First-principles data

Calculations on Mo$_2$WSi$_6$ (001) (C222, #21) (film thickness 6.6 Å) with DFT-PBEsol yield a work function of 4.31 eV. With DFT-PBEsol, we obtain for Fe$_2$SeTe (100) (Pmmn, #59) (film thickness 5.8 Å) a net moment of 0.80 μB per atom. Calculations on Zr$_2$N (100) (P4$_2$/mnm, #136) (film thickness 5.4 Å) with DFT (r2SCAN) yield a density of states within about 0.2 eV of the Fermi level of 1.137 states/eV per atom. Calculations on Hg on the Y site (HgY) in AlYN$_2$ (R$\bar{3}$m, #166) (1-in-7 replacement) with DFT (r2SCAN) yield a calculated gap between filled and empty levels of 0.000 eV. With DFT (r2SCAN), we obtain for VHfSi$_4$ (Amm2, #38) a density of states within about 0.2 eV of the Fermi level of 0.532 states/eV per atom. Calculations on ZnSiPAs (Cc, #9) with HSE06@PBE yield a calculated smallest direct gap of 1.830 eV. Calculations on Si on the Al site (SiAl) (site 3 of 3) in AlInPSb (P1, #1) (1-in-6 replacement) with DFT-PBEsol (remark: doubtful: it includes the strain energy of another functional's geometry) yield a substitution energy of 1.44 eV. Calculations on the (001) surface of AuBe (P213) (7.0 Å film) with r²SCAN+D3(BJ)-ATM yield a calculated band gap of 0.00 eV. In experiments on bulk AuBe (P213), the band gap is 0 eV (a metal, no gap). Calculations on NiCoHfSi$_2$ (100) (I$\bar{4}$m2, #119) (film thickness 5.6 Å) with DFT-PBE yield a mean distance to the nearest neighbour of 2.334 Å, a distance between the film's outermost nuclei of 4.204 Å and a shortest distance between two atoms of 2.187 Å. Calculations on Sn on the Al site (SnAl) in AlGa$_2$AsSb$_2$ (P3m1, #156) (1-in-4 replacement) with vdW-DF yield a calculated gap between filled and empty levels of 0.000 eV. With DFT (r2SCAN), we obtain for face-centered cubic Th (110) (film thickness 10.5 Å) a density of states within about 0.2 eV of the Fermi level of 1.724 states/eV per atom. Calculations on InAlO$_3$ (P6$_3$/mmc, #194) with HSE06@PBE yield a calculated smallest direct gap of 4.350 eV. With PET-MAD-S 1.6 (machine-learned potential), we obtain for GaAlCd$_2$Y$_6$S$_{14}$ (P3, #143) a transverse speed of sound in a polycrystal of 2.841 km/s and an elastic Debye temperature of 338.6 K. Calculations on P substituting for S in a sheet of InS (25% P) with DFT (r2SCAN) (remark: doubtful) yield an ionization potential of 6.07 eV. Calculations on In2AlGa3N6 (Cm) with PET-OMAD-S (machine-learned potential) yield a volume of 12.5 Å³ per atom. Calculations on the (11-20) surface of Sn2GeSeTe2 (P3m1) (8.5 Å film) with HSE06@PBE yield an ionization potential of 4.98 eV. With DFT-PBEsol, we obtain for CoRh (11$\bar{2}$0) (P$\bar{6}$m2, #187) (film thickness 6.5 Å) a work function of 4.54 eV. With DFT (r2SCAN), we obtain for B on the Sn site (BSn) (next to 1 C) in Sn$_2$CGe (Cm, #8) (1-in-18 replacement) a density of states within about 0.4 eV of the Fermi level of 0.094 states/eV per atom. With DFT-PBE, we obtain for Cd$_2$SeTe (11$\bar{2}$0) (P3m1, #156) (film thickness 9.1 Å) a calculated smallest direct gap of 1.446 eV. With rev-vdW-DF2, we obtain for NbTa$_2$VC$_4$ (Pmm2, #25) a density of states within about 0.4 eV of the Fermi level of 0.426 states/eV per atom. Calculations on the (010) surface of OsSbSe (P21/c) (9.5 Å film) with PET-OMAD-S (machine-learned potential) yield a surface energy of 1.11 J/m². With HSEsol, we obtain for NbFeBa$_2$O$_6$ (P4/mmm, #123) (remark: not the ground state) a largest spin moment on one atom of 4.008 μB. Calculations on HgCdMg$_2$Te$_4$ (Cm, #8) with PET-OMat-S (machine-learned potential) yield a bulk modulus of 35 GPa. Calculations on Bi on the Te site (BiTe) (site 2 of 4) in Sn$_4$PbSeTe$_4$ (Fmm2, #42) (1-in-12 replacement) with DFT-PBE (remark: doubtful) yield a substitution energy of 1.31 eV.